Relaxed structures from a DFT study of Mn on Zn's site in ZnTe (F-43m)

They can include metastable forms and reference structures, such as a clean host or a free molecule. Learned potentials proposed many of the starting structures, and made any amorphous part.

A periodic cell (MnTe27Zn26, charge +3), relaxed in r2SCAN+rVV10:
54
Lattice="9.1221 0 -9.1221 0 9.1221 -9.1221 9.1221 9.1221 0" pbc="T T T"
Te 10.552 10.529 -16.819
Te 16.774 16.772 -16.777
Te 13.679 13.667 -16.717
Te 10.64 7.602 -13.675
Te 7.604 10.627 -13.682
Te 13.681 10.649 -13.685
Te 10.647 13.669 -13.684
Te 16.72 13.671 -13.681
Te 13.683 16.713 -13.682
Zn 6.085 6.095 -12.159
Zn 12.155 12.173 -12.151
Zn 9.118 9.139 -12.149
Te 10.639 4.586 -10.638
Te 7.597 7.594 -10.646
Te 13.681 7.598 -10.638
Te 16.804 10.539 -10.557
Te 4.561 10.631 -10.641
Te 10.643 10.627 -10.642
Te 7.601 13.651 -10.644
Te 13.686 13.669 -10.646
Te 10.599 16.774 -10.582
Zn 6.066 3.079 -9.069
Zn 3.061 6.07 -9.075
Zn 9.122 6.121 -9.121
Zn 6.094 9.14 -9.128
Zn 12.153 9.14 -9.115
Zn 9.123 12.164 -9.12
Mn 9.115 18.197 -9.128
Te 7.604 4.586 -7.604
Te 4.566 7.602 -7.605
Te 10.647 7.593 -7.597
Te 7.601 10.628 -7.601
Te 13.681 10.627 -7.603
Te 10.642 13.653 -7.601
Zn 6.062 0.031 -6.061
Zn 3.045 3.058 -6.071
Zn 9.069 3.086 -6.059
Zn 0.049 6.073 -6.062
Zn 6.067 6.097 -6.064
Zn 12.161 6.097 -6.081
Zn 3.054 9.11 -6.067
Zn 9.126 9.138 -6.091
Zn 6.092 12.174 -6.088
Te 4.561 4.556 -4.561
Te 7.605 7.597 -4.564
Te 10.639 10.624 -4.562
Zn 3.063 0.032 -3.058
Zn 0.054 3.083 -3.059
Zn 3.058 6.096 -3.053
Zn 6.067 9.113 -3.055
Zn 6.076 3.06 -3.049
Zn 9.081 6.078 -3.047
Zn 3.056 3.082 -0.049
Zn 6.069 6.072 -0.039

A periodic cell (MnTe27Zn26, charge +3, net moment 4 μB), relaxed in r2SCAN+rVV10:
54
Lattice="9.1221 0 -9.1221 0 9.1221 -9.1221 9.1221 9.1221 0" pbc="T T T"
Te 10.664 10.639 -16.7
Te 13.682 13.664 -16.715
Te 16.672 16.68 -16.67
Zn 9.15 6.082 -15.17
Zn 12.181 9.13 -15.179
Te 10.642 7.595 -13.67
Te 7.599 10.637 -13.674
Te 13.682 10.645 -13.683
Te 10.651 13.664 -13.684
Te 16.716 13.668 -13.681
Te 13.683 16.689 -13.683
Zn 12.167 6.094 -12.158
Zn 12.155 12.177 -12.152
Zn 6.092 6.093 -12.15
Zn 9.117 9.143 -12.15
Te 16.687 10.646 -10.682
Te 10.694 16.681 -10.699
Te 10.641 4.55 -10.64
Te 7.603 7.589 -10.64
Te 13.678 7.594 -10.639
Te 4.565 10.635 -10.642
Te 10.64 10.633 -10.637
Te 7.602 13.678 -10.642
Te 13.684 13.666 -10.648
Zn 6.071 3.063 -9.095
Zn 3.067 6.084 -9.096
Zn 9.123 6.099 -9.12
Zn 15.181 6.083 -9.135
Zn 6.09 9.142 -9.124
Zn 12.155 9.139 -9.118
Zn 9.121 12.184 -9.122
Mn 9.113 18.202 -9.132
Te 7.604 4.552 -7.601
Te 4.568 7.597 -7.602
Te 10.642 7.587 -7.6
Te 7.605 10.634 -7.604
Te 13.677 10.632 -7.602
Te 10.641 13.676 -7.602
Zn 3.049 3.066 -6.079
Zn 9.107 3.063 -6.065
Zn 6.08 6.094 -6.08
Zn 12.156 6.092 -6.088
Zn 9.125 9.139 -6.09
Zn 6.091 12.178 -6.088
Zn 6.05 0.037 -6.041
Te 4.561 4.557 -4.56
Te 7.602 7.592 -4.569
Te 10.645 10.633 -4.573
Zn 3.079 0.038 -3.074
Zn 0.027 3.064 -3.057
Zn 9.106 6.08 -3.069
Zn 6.056 9.124 -3.068
Zn 6.079 3.068 -3.037
Zn 3.053 3.062 -0.013

A periodic cell (MnTe27Zn26, charge +1, net moment 4 μB), relaxed in r2SCAN+rVV10 with forces of up to 0.13 eV/Å left:
54
Lattice="9.1221 0 -9.1221 0 9.1221 -9.1221 9.1221 9.1221 0" pbc="T T T"
Te 10.667 10.662 -16.698
Te 13.68 13.675 -16.716
Te 16.674 16.665 -16.673
Zn 12.175 9.131 -15.189
Zn 15.206 12.171 -15.203
Te 10.642 7.595 -13.68
Te 7.604 10.637 -13.68
Te 13.682 10.644 -13.683
Te 10.649 13.676 -13.685
Te 16.716 13.676 -13.68
Te 13.683 16.711 -13.682
Zn 9.132 3.069 -12.174
Zn 6.086 6.094 -12.157
Zn 12.167 6.092 -12.164
Zn 9.125 9.13 -12.157
Zn 15.191 9.13 -12.175
Zn 12.162 12.171 -12.16
Te 16.692 10.67 -10.673
Te 10.693 16.666 -10.69
Te 10.644 4.561 -10.644
Te 7.603 7.596 -10.641
Te 13.681 7.595 -10.641
Te 4.564 10.638 -10.64
Te 10.643 10.639 -10.642
Te 7.6 13.671 -10.644
Te 13.685 13.676 -10.649
Zn 6.069 3.069 -9.111
Zn 12.174 3.066 -9.127
Zn 3.062 6.072 -9.107
Zn 9.123 6.09 -9.12
Zn 6.086 9.129 -9.118
Zn 12.161 9.129 -9.122
Zn 9.123 12.169 -9.12
Mn 9.115 18.21 -9.127
Te 7.599 4.56 -7.599
Te 4.563 7.595 -7.601
Te 10.642 7.596 -7.602
Te 7.602 10.639 -7.601
Te 13.68 10.638 -7.603
Te 10.644 13.671 -7.599
Zn 6.064 0.035 -6.06
Zn 3.043 3.053 -6.077
Zn 9.117 3.066 -6.069
Zn 0.013 6.072 -6.058
Zn 6.08 6.092 -6.076
Zn 12.161 6.094 -6.083
Zn 9.122 9.129 -6.084
Te 4.561 4.554 -4.561
Te 7.603 7.596 -4.562
Te 10.64 10.637 -4.563
Zn 3.06 0.035 -3.057
Zn 9.113 6.072 -3.06
Zn 6.081 3.053 -3.041
Zn 6.062 6.072 -0.01

A periodic cell (MnTe27Zn26, charge -1, net moment 4 μB), relaxed in r2SCAN+rVV10 with forces of up to 0.12 eV/Å left:
54
Lattice="9.1221 0 -9.1221 0 9.1221 -9.1221 9.1221 9.1221 0" pbc="T T T"
Zn 12.173 12.167 -18.233
Zn 15.217 15.199 -18.215
Te 10.668 10.681 -16.695
Te 13.677 13.684 -16.715
Te 16.75 16.692 -16.747
Zn 12.163 9.146 -15.204
Zn 9.128 12.17 -15.19
Zn 15.199 12.178 -15.197
Zn 12.171 15.213 -15.192
Zn 18.23 15.203 -15.211
Zn 15.231 18.173 -15.231
Te 10.64 7.597 -13.685
Te 7.588 10.631 -13.694
Te 13.683 10.644 -13.682
Te 10.647 13.684 -13.686
Te 16.719 13.684 -13.68
Te 13.682 16.729 -13.681
Zn 9.12 3.051 -12.173
Zn 12.165 6.096 -12.157
Zn 9.121 9.135 -12.172
Zn 15.205 9.145 -12.159
Zn 6.083 12.157 -12.16
Zn 12.167 12.177 -12.167
Zn 15.198 15.215 -12.171
Zn 9.141 15.202 -12.149
Zn 12.134 18.175 -12.132
Te 4.551 10.632 -10.652
Te 16.695 10.686 -10.674
Te 13.687 13.684 -10.651
Te 10.644 4.562 -10.643
Te 7.601 7.602 -10.644
Te 13.69 7.596 -10.635
Te 10.645 10.642 -10.644
Te 7.598 13.676 -10.645
Te 10.614 16.694 -10.616
Mn 9.118 0.018 -9.121
Zn 9.123 6.088 -9.12
Zn 6.072 9.134 -9.122
Zn 12.174 9.134 -9.118
Zn 9.123 12.176 -9.12
Zn 15.194 12.17 -9.129
Zn 12.151 15.202 -9.147
Te 7.6 4.562 -7.6
Te 4.555 7.596 -7.607
Te 10.643 7.602 -7.6
Te 7.599 10.642 -7.599
Te 13.693 10.633 -7.591
Te 10.645 13.677 -7.599
Zn 3.044 3.037 -6.08
Zn 6.082 6.096 -6.082
Zn 9.125 9.135 -6.069
Te 4.561 4.559 -4.56
Te 7.604 7.597 -4.558
Te 10.654 10.634 -4.551

A periodic cell (MnTe27Zn26, charge -3, net moment 2 μB), relaxed in r2SCAN+rVV10:
54
Lattice="9.1221 0 -9.1221 0 9.1221 -9.1221 9.1221 9.1221 0" pbc="T T T"
Zn 12.164 12.155 -18.195
Zn 15.257 15.227 -18.173
Te 16.808 16.799 -16.818
Te 10.672 10.652 -16.683
Te 13.687 13.69 -16.713
Zn 18.156 15.221 -15.272
Zn 15.251 18.154 -15.256
Zn 12.161 9.124 -15.201
Zn 9.16 12.159 -15.195
Zn 15.183 12.179 -15.187
Zn 12.184 15.198 -15.184
Te 10.623 7.577 -13.697
Te 7.592 10.633 -13.692
Te 13.684 10.635 -13.682
Te 10.656 13.69 -13.679
Te 16.715 13.685 -13.68
Te 13.686 16.747 -13.679
Zn 9.131 9.134 -12.18
Zn 15.208 9.132 -12.159
Zn 18.184 12.134 -12.157
Zn 6.09 12.153 -12.151
Zn 12.179 12.179 -12.182
Zn 15.183 15.195 -12.182
Zn 12.149 6.097 -12.149
Zn 9.188 15.222 -12.115
Zn 12.108 18.154 -12.116
Te 10.639 4.543 -10.643
Te 7.6 7.601 -10.643
Te 13.691 7.584 -10.628
Te 4.548 10.633 -10.649
Te 10.65 10.643 -10.643
Te 16.727 10.602 -10.645
Te 7.602 13.675 -10.641
Te 13.683 13.689 -10.649
Te 10.539 16.798 -10.566
Zn 15.21 12.133 -9.191
Zn 12.089 15.227 -9.211
Mn 9.148 0.115 -9.096
Zn 9.125 6.072 -9.118
Zn 6.063 9.134 -9.112
Zn 12.187 9.133 -9.12
Zn 9.126 12.185 -9.118
Te 7.597 4.543 -7.607
Te 4.545 7.579 -7.619
Te 10.648 7.6 -7.596
Te 7.601 10.643 -7.594
Te 13.702 10.639 -7.592
Te 10.65 13.68 -7.595
Zn 6.092 6.097 -6.096
Zn 9.124 9.133 -6.057
Zn 12.156 12.15 -6.092
Te 4.561 4.561 -4.56
Te 7.614 7.584 -4.554
Te 10.655 10.64 -4.546

A periodic cell (MnTe27Zn26, charge -2, net moment 3 μB), relaxed in r2SCAN+rVV10 with forces of up to 0.10 eV/Å left:
54
Lattice="9.1221 0 -9.1221 0 9.1221 -9.1221 9.1221 9.1221 0" pbc="T T T"
Zn 12.17 12.165 -18.226
Zn 15.225 15.208 -18.199
Te 16.786 16.73 -16.793
Te 10.682 10.683 -16.679
Te 13.678 13.685 -16.716
Zn 15.252 18.155 -15.257
Zn 12.152 9.129 -15.205
Zn 9.136 12.164 -15.19
Zn 15.184 12.176 -15.19
Zn 12.171 15.203 -15.191
Zn 18.195 15.21 -15.238
Te 10.63 7.588 -13.694
Te 7.59 10.629 -13.701
Te 13.677 10.632 -13.686
Te 10.646 13.687 -13.68
Te 16.719 13.684 -13.678
Te 13.687 16.738 -13.688
Zn 12.155 6.101 -12.153
Zn 9.123 9.134 -12.18
Zn 15.199 9.138 -12.156
Zn 6.089 12.156 -12.159
Zn 12.17 12.173 -12.175
Zn 18.218 12.155 -12.162
Zn 15.191 15.206 -12.173
Zn 9.153 15.207 -12.135
Zn 12.129 18.165 -12.131
Te 4.548 10.634 -10.653
Te 16.701 10.652 -10.664
Te 10.641 4.552 -10.641
Te 7.6 7.603 -10.642
Te 13.694 7.594 -10.63
Te 10.646 10.642 -10.644
Te 7.6 13.684 -10.644
Te 13.688 13.683 -10.644
Te 10.594 16.725 -10.599
Zn 12.131 15.209 -9.161
Mn 9.144 0.076 -9.108
Zn 9.124 6.083 -9.12
Zn 6.066 9.137 -9.118
Zn 12.18 9.134 -9.12
Zn 9.123 12.181 -9.123
Zn 15.203 12.152 -9.143
Te 7.601 4.551 -7.6
Te 4.551 7.592 -7.61
Te 10.644 7.604 -7.596
Te 7.598 10.646 -7.596
Te 13.702 10.634 -7.59
Te 10.649 13.683 -7.597
Zn 6.089 6.099 -6.084
Zn 9.121 9.136 -6.063
Zn 12.163 12.155 -6.083
Te 4.562 4.564 -4.558
Te 7.61 7.596 -4.547
Te 10.653 10.638 -4.544

A periodic cell (MnTe27Zn26, net moment 5 μB), relaxed in r2SCAN+rVV10 with forces of up to 0.10 eV/Å left:
54
Lattice="9.1221 0 -9.1221 0 9.1221 -9.1221 9.1221 9.1221 0" pbc="T T T"
Te 10.672 10.676 -16.693
Te 13.68 13.678 -16.717
Te 16.678 16.671 -16.674
Zn 12.173 9.131 -15.191
Zn 15.204 12.168 -15.202
Te 10.643 7.6 -13.679
Te 7.598 10.64 -13.68
Te 13.682 10.646 -13.683
Te 10.649 13.678 -13.687
Te 16.716 13.678 -13.679
Te 13.682 16.717 -13.683
Zn 9.129 3.06 -12.173
Zn 6.083 6.091 -12.16
Zn 12.165 6.087 -12.162
Zn 9.123 9.128 -12.16
Zn 15.194 9.131 -12.172
Zn 12.163 12.168 -12.161
Te 16.69 10.68 -10.675
Te 10.69 16.67 -10.69
Te 10.642 4.561 -10.642
Te 7.601 7.6 -10.642
Te 13.679 7.6 -10.643
Te 4.564 10.641 -10.646
Te 10.643 10.639 -10.643
Te 7.602 13.681 -10.64
Te 13.686 13.678 -10.649
Zn 6.07 3.06 -9.115
Zn 12.174 3.058 -9.124
Zn 3.06 6.071 -9.114
Zn 9.123 6.09 -9.12
Zn 15.187 6.073 -9.125
Zn 6.082 9.129 -9.12
Zn 12.164 9.128 -9.12
Zn 9.123 12.166 -9.121
Mn 9.119 18.22 -9.125
Te 7.602 4.561 -7.602
Te 4.564 7.599 -7.6
Te 10.643 7.6 -7.6
Te 7.601 10.639 -7.601
Te 13.679 10.64 -7.598
Te 10.641 13.68 -7.604
Zn 6.069 0.012 -6.066
Zn 3.042 3.048 -6.079
Zn 9.119 3.059 -6.069
Zn 0.009 6.069 -6.059
Zn 6.082 6.087 -6.078
Zn 12.163 6.09 -6.08
Zn 9.123 9.128 -6.08
Te 4.561 4.558 -4.561
Te 7.601 7.6 -4.564
Te 10.646 10.639 -4.564
Zn 3.055 0.012 -3.052
Zn 9.117 6.07 -3.058
Zn 6.083 3.049 -3.039

A periodic cell (MnTe27Zn26, charge +2, net moment 1 μB), relaxed in r2SCAN+rVV10:
54
Lattice="9.1221 0 -9.1221 0 9.1221 -9.1221 9.1221 9.1221 0" pbc="T T T"
Te 10.595 10.589 -16.761
Te 13.677 13.667 -16.713
Te 16.713 16.74 -16.7
Zn 12.174 9.126 -15.189
Te 10.644 7.611 -13.669
Te 7.607 10.647 -13.661
Te 13.686 10.647 -13.678
Te 10.653 13.671 -13.682
Te 16.722 13.672 -13.675
Te 13.688 16.709 -13.68
Zn 6.096 6.095 -12.147
Zn 9.123 9.137 -12.139
Zn 12.161 12.164 -12.15
Te 10.673 16.737 -10.66
Te 10.644 4.57 -10.63
Te 7.603 7.6 -10.638
Te 13.678 7.603 -10.637
Te 4.577 10.648 -10.634
Te 10.644 10.641 -10.635
Te 16.762 10.606 -10.611
Te 7.614 13.69 -10.623
Te 13.691 13.671 -10.64
Zn 6.085 3.063 -9.073
Zn 3.075 6.085 -9.08
Zn 9.126 6.113 -9.118
Zn 15.182 6.085 -9.134
Zn 6.099 9.135 -9.119
Zn 12.156 9.135 -9.117
Zn 9.128 12.164 -9.116
Mn 9.118 18.163 -9.129
Te 7.61 4.571 -7.6
Te 4.574 7.608 -7.596
Te 10.646 7.602 -7.599
Te 7.606 10.64 -7.601
Te 13.677 10.642 -7.599
Te 10.637 13.687 -7.606
Zn 3.044 3.068 -6.078
Zn 9.091 3.065 -6.064
Zn 6.077 6.099 -6.064
Zn 12.157 6.096 -6.088
Zn 9.127 9.135 -6.091
Zn 6.092 12.165 -6.084
Zn 6.058 0.06 -6.035
Zn 0.04 6.086 -6.045
Te 4.562 4.56 -4.56
Te 7.608 7.607 -4.562
Te 10.643 10.64 -4.568
Zn 3.09 0.062 -3.069
Zn 9.099 6.079 -3.06
Zn 0.05 3.071 -3.044
Zn 6.086 3.078 -3.028
Zn 3.053 6.098 -3.045
Zn 6.075 9.12 -3.044
Zn 3.042 3.052 -0.018

A periodic cell (MnTe27Zn26, charge +2, net moment 5 μB), relaxed in r2SCAN+rVV10 with forces of up to 0.11 eV/Å left:
54
Lattice="9.1221 0 -9.1221 0 9.1221 -9.1221 9.1221 9.1221 0" pbc="T T T"
Te 10.666 10.662 -16.698
Te 13.679 13.667 -16.717
Te 16.677 16.66 -16.673
Zn 9.132 6.077 -15.178
Zn 12.173 9.141 -15.192
Zn 15.206 12.177 -15.203
Te 10.644 7.592 -13.681
Te 7.599 10.633 -13.679
Te 13.683 10.638 -13.683
Te 10.649 13.668 -13.686
Te 16.717 13.668 -13.679
Te 13.683 16.705 -13.682
Zn 9.132 3.068 -12.174
Zn 6.085 6.096 -12.158
Zn 12.163 6.096 -12.161
Zn 9.123 9.137 -12.16
Zn 15.194 9.141 -12.172
Zn 12.163 12.177 -12.159
Te 16.694 10.67 -10.671
Te 10.693 16.66 -10.688
Te 10.642 4.553 -10.641
Te 7.601 7.591 -10.642
Te 13.682 7.591 -10.645
Te 4.565 10.633 -10.645
Te 10.642 10.632 -10.641
Te 7.602 13.674 -10.642
Te 13.687 13.668 -10.649
Zn 6.07 3.067 -9.111
Zn 12.173 3.065 -9.127
Zn 3.065 6.077 -9.11
Zn 9.123 6.097 -9.12
Zn 15.182 6.079 -9.128
Zn 6.083 9.137 -9.12
Zn 12.162 9.137 -9.12
Zn 9.123 12.181 -9.12
Mn 9.116 18.21 -9.128
Te 7.602 4.553 -7.602
Te 4.562 7.591 -7.598
Te 10.643 7.591 -7.601
Te 7.602 10.632 -7.601
Te 13.678 10.633 -7.598
Te 10.642 13.673 -7.601
Zn 6.063 0.028 -6.06
Zn 3.042 3.062 -6.079
Zn 9.117 3.066 -6.069
Zn 6.083 6.096 -6.08
Zn 12.161 6.096 -6.082
Zn 9.123 9.137 -6.081
Te 4.561 4.554 -4.56
Te 7.599 7.591 -4.562
Te 10.645 10.633 -4.565
Zn 3.061 0.028 -3.058
Zn 9.116 6.079 -3.061
Zn 6.083 3.062 -3.039

A periodic cell (MnTe64Zn63, charge -1, net moment 4 μB), relaxed in r2SCAN+rVV10:
128
Lattice="-12.1628 0 12.1628 0 12.1628 12.1628 -12.1628 12.1628 0" pbc="T T T"
Zn -12.151 15.184 3.044
Te -4.561 4.556 4.56
Te -7.603 7.597 4.561
Te -10.647 10.635 4.553
Te -13.694 13.67 4.555
Zn -6.082 6.079 6.081
Zn -9.129 9.127 6.073
Zn -12.167 12.162 6.066
Zn -15.199 15.191 6.073
Zn -9.123 15.201 6.08
Zn -12.158 18.239 6.08
Te -7.602 4.556 7.603
Te -10.642 7.598 7.601
Te -4.56 7.597 7.603
Te -13.682 10.638 7.602
Te -7.602 10.638 7.601
Te -16.726 13.679 7.602
Te -10.644 13.676 7.601
Te -13.683 16.719 7.601
Zn -9.128 6.074 9.127
Zn -12.166 9.118 9.12
Zn -6.076 9.126 9.127
Zn -15.207 12.158 9.119
Zn -9.121 12.164 9.12
Zn -18.256 15.188 9.13
Zn -12.161 15.202 9.12
Zn -6.08 15.2 9.122
Zn -15.197 18.244 9.129
Te -10.643 4.55 10.639
Te -13.682 7.596 10.644
Te -7.6 7.597 10.644
Te -16.725 10.639 10.643
Te -10.642 10.638 10.643
Te -4.555 10.635 10.643
Te -19.778 13.668 10.634
Te -13.683 13.679 10.643
Te -7.601 13.676 10.645
Te -16.726 16.717 10.642
Te -10.644 16.72 10.643
Te -13.682 19.762 10.643
Zn -9.134 21.28 12.145
Zn -12.163 6.066 12.163
Zn -15.207 9.119 12.159
Zn -9.12 9.119 12.166
Zn -18.261 12.162 12.159
Zn -12.163 12.161 12.162
Zn -6.065 12.163 12.166
Zn -21.28 15.195 12.167
Zn -15.206 15.202 12.165
Zn -9.121 15.203 12.16
Zn -3.048 15.197 12.158
Zn -18.242 18.24 12.168
Zn -6.086 18.242 12.157
Zn -12.163 18.253 12.163
Zn -15.194 21.279 12.178
Te -13.682 4.549 13.687
Te -16.725 7.597 13.682
Te -10.644 7.596 13.682
Te -19.771 10.635 13.682
Te -13.683 10.639 13.682
Te -7.6 10.639 13.682
Te -22.783 13.704 13.694
Te -16.725 13.676 13.681
Te -10.643 13.679 13.682
Te -4.547 13.668 13.692
Te -19.76 16.722 13.683
Te -13.682 16.719 13.683
Te -7.599 16.718 13.684
Te -16.73 19.757 13.687
Te -10.643 19.762 13.684
Te -13.672 22.781 13.664
Zn -15.199 6.074 15.198
Zn -18.251 9.126 15.197
Zn -12.161 9.118 15.205
Zn -21.293 12.178 15.197
Zn -15.206 12.164 15.204
Zn -9.12 12.158 15.206
Zn -18.247 15.201 15.204
Zn -12.166 15.202 15.206
Zn -6.07 15.188 15.195
Zn -21.286 18.235 15.206
Zn -15.204 18.245 15.206
Zn -9.129 18.245 15.196
Zn -18.244 21.28 15.21
Zn -12.193 21.281 15.191
Zn -15.186 24.256 15.189
Te -13.684 7.598 16.725
Te -16.724 10.638 16.725
Te -10.643 10.638 16.723
Te -19.761 13.68 16.729
Te -13.681 13.676 16.724
Te -7.6 13.68 16.724
Te -22.807 16.719 16.728
Te -16.724 16.718 16.723
Te -10.642 16.719 16.725
Te -19.765 19.755 16.722
Te -13.688 19.754 16.737
Te -16.735 22.797 16.738
Zn -18.245 12.166 18.243
Zn -15.204 15.202 18.245
Zn -18.244 18.241 18.244
Zn -12.169 18.24 18.244
Zn -21.279 21.278 18.241
Zn -15.211 21.279 18.246
Zn -18.244 24.311 18.243
Zn -15.198 9.127 18.251
Zn -12.16 12.162 18.26
Zn -9.128 15.191 18.252
Te -19.753 22.797 19.748
Te -13.679 10.634 19.772
Te -16.729 13.68 19.759
Te -10.632 13.67 19.772
Te -19.764 16.718 19.765
Te -13.681 16.72 19.761
Te -22.801 19.753 19.751
Te -16.723 19.756 19.767
Zn -15.197 12.176 21.288
Zn -12.174 15.186 21.281
Zn -21.285 18.245 21.281
Zn -15.204 18.236 21.283
Zn -24.296 21.28 21.297
Zn -18.247 21.281 21.276
Zn -21.302 24.255 21.299
Te -13.709 13.708 22.791
Te -16.729 16.724 22.806
Te -19.759 19.759 22.801
Te -22.818 22.783 22.823
Mn -12.166 12.167 24.322

A periodic cell (MnTe64Zn63, net moment 5 μB), relaxed in r2SCAN+rVV10:
128
Lattice="-12.1628 0 12.1628 0 12.1628 12.1628 -12.1628 12.1628 0" pbc="T T T"
Zn -6.079 6.082 0.002
Zn -9.11 9.112 0.002
Zn -6.079 3.04 3.039
Zn -9.122 6.083 3.041
Zn -3.041 6.082 3.041
Zn -3.051 0.006 3.053
Zn -12.161 9.112 3.054
Te -4.561 4.559 4.561
Te -7.602 7.602 4.561
Te -10.643 10.642 4.558
Te -13.678 13.683 4.556
Zn -6.081 0.005 6.082
Zn -9.124 3.041 6.084
Zn -3.039 3.041 6.079
Zn -12.161 6.081 6.084
Zn -6.081 6.085 6.082
Zn -0.003 6.081 6.078
Zn -15.204 9.123 6.08
Zn -9.123 9.126 6.079
Zn -12.163 12.165 6.08
Zn -6.082 12.163 6.081
Te -7.601 4.559 7.602
Te -10.641 7.6 7.601
Te -4.56 7.602 7.603
Te -13.683 10.64 7.6
Te -7.601 10.64 7.602
Te -16.724 13.683 7.602
Te -10.642 13.682 7.599
Te -13.683 16.722 7.601
Zn -9.111 0.006 9.111
Zn -6.085 3.041 9.124
Zn -12.164 3.051 9.118
Zn -15.204 6.081 9.122
Zn -9.122 6.082 9.123
Zn -3.041 6.084 9.122
Zn -18.245 9.123 9.122
Zn -12.165 9.123 9.121
Zn -6.079 9.127 9.124
Zn -0.002 9.111 9.108
Zn -15.205 12.163 9.121
Zn -9.121 12.166 9.121
Zn -12.161 15.206 9.121
Te -10.642 4.558 10.643
Te -13.683 7.598 10.642
Te -7.6 7.601 10.641
Te -16.726 10.64 10.643
Te -10.642 10.64 10.642
Te -4.556 10.643 10.644
Te -19.77 13.682 10.648
Te -13.684 13.682 10.642
Te -7.599 13.682 10.642
Te -16.725 16.722 10.642
Te -10.643 16.725 10.643
Te -13.684 19.765 10.641
Zn -15.208 3.051 12.162
Zn -9.118 3.05 12.165
Zn -12.163 6.082 12.163
Zn -6.084 6.082 12.16
Zn -15.204 9.123 12.161
Zn -9.122 9.123 12.164
Zn -3.054 9.111 12.161
Zn -18.246 12.165 12.163
Zn -12.163 12.165 12.163
Zn -6.079 12.165 12.163
Zn -15.205 15.206 12.164
Zn -9.121 15.206 12.161
Zn -12.163 18.25 12.163
Mn -12.166 24.298 12.16
Te -13.683 4.558 13.684
Te -16.725 7.601 13.685
Te -10.642 7.598 13.684
Te -19.769 10.644 13.682
Te -13.684 10.64 13.684
Te -7.599 10.64 13.683
Te -22.782 13.699 13.705
Te -16.726 13.682 13.684
Te -10.641 13.682 13.684
Te -4.555 13.682 13.68
Te -19.762 16.724 13.681
Te -13.683 16.725 13.683
Te -7.6 16.722 13.683
Te -16.731 19.755 13.681
Te -10.641 19.765 13.686
Te -13.721 22.767 13.719
Zn -12.161 3.049 15.207
Zn -9.122 6.081 15.203
Zn -18.247 9.127 15.202
Zn -12.162 9.123 15.204
Zn -6.081 9.123 15.203
Zn -21.277 12.166 15.212
Zn -15.205 12.166 15.204
Zn -9.121 12.162 15.204
Zn -18.246 15.205 15.204
Zn -12.165 15.206 15.204
Zn -15.204 18.246 15.204
Te -13.684 7.6 16.725
Te -16.725 10.64 16.725
Te -10.643 10.64 16.726
Te -19.76 13.678 16.728
Te -13.684 13.682 16.726
Te -7.601 13.683 16.724
Te -22.808 16.723 16.726
Te -16.723 16.721 16.723
Te -10.642 16.722 16.725
Te -19.765 19.763 16.723
Te -13.68 19.755 16.73
Te -16.73 22.805 16.73
Zn -15.202 9.126 18.247
Zn -9.122 9.123 18.245
Zn -12.163 12.165 18.246
Zn -21.284 15.205 18.242
Zn -15.204 15.205 18.245
Zn -18.244 18.247 18.244
Te -13.682 10.643 19.769
Te -16.728 13.679 19.76
Te -10.646 13.683 19.77
Te -19.765 16.721 19.765
Te -13.68 16.724 19.762
Te -22.808 19.754 19.757
Te -16.722 19.763 19.766
Te -19.758 22.805 19.759
Zn -15.213 12.166 21.275
Zn -18.243 15.205 21.284
Zn -21.285 18.246 21.284
Te -13.709 13.702 22.78
Te -16.727 16.724 22.808
Te -19.758 19.755 22.808
Te -22.769 22.768 22.769

A periodic cell (MnTe27Zn26, net moment 5 μB), relaxed in HSE06:
54
Lattice="9.1221 0 -9.1221 0 9.1221 -9.1221 9.1221 9.1221 0" pbc="T T T"
Te 10.672 10.676 -16.693
Te 13.68 13.678 -16.717
Te 16.678 16.671 -16.674
Zn 12.173 9.131 -15.191
Zn 15.204 12.168 -15.202
Te 10.643 7.6 -13.679
Te 7.598 10.64 -13.68
Te 13.682 10.646 -13.683
Te 10.649 13.678 -13.687
Te 16.716 13.678 -13.679
Te 13.682 16.717 -13.683
Zn 9.129 3.06 -12.173
Zn 6.083 6.091 -12.16
Zn 12.165 6.087 -12.162
Zn 9.123 9.128 -12.16
Zn 15.194 9.131 -12.172
Zn 12.163 12.168 -12.161
Te 16.69 10.68 -10.675
Te 10.69 16.67 -10.69
Te 10.642 4.561 -10.642
Te 7.601 7.6 -10.642
Te 13.679 7.6 -10.643
Te 4.564 10.641 -10.646
Te 10.643 10.639 -10.643
Te 7.602 13.681 -10.64
Te 13.686 13.678 -10.649
Zn 6.07 3.06 -9.115
Zn 12.174 3.058 -9.124
Zn 3.06 6.071 -9.114
Zn 9.123 6.09 -9.12
Zn 15.187 6.073 -9.125
Zn 6.082 9.129 -9.12
Zn 12.164 9.128 -9.12
Zn 9.123 12.166 -9.121
Mn 9.119 18.22 -9.125
Te 7.602 4.561 -7.602
Te 4.564 7.599 -7.6
Te 10.643 7.6 -7.6
Te 7.601 10.639 -7.601
Te 13.679 10.64 -7.598
Te 10.641 13.68 -7.604
Zn 6.069 0.012 -6.066
Zn 3.042 3.048 -6.079
Zn 9.119 3.059 -6.069
Zn 0.009 6.069 -6.059
Zn 6.082 6.087 -6.078
Zn 12.163 6.09 -6.08
Zn 9.123 9.128 -6.08
Te 4.561 4.558 -4.561
Te 7.601 7.6 -4.564
Te 10.646 10.639 -4.564
Zn 3.055 0.012 -3.052
Zn 9.117 6.07 -3.058
Zn 6.083 3.049 -3.039
